First-principles data

## Ca3Ga3TaSi2O14 in P321
HSE06+D3 results
high-frequency dielectric constant ε∞: 3.15

## c-BN
PBE0 results
high-frequency dielectric constant ε∞: 4.38
experimental value: electronic permittivity = 4.5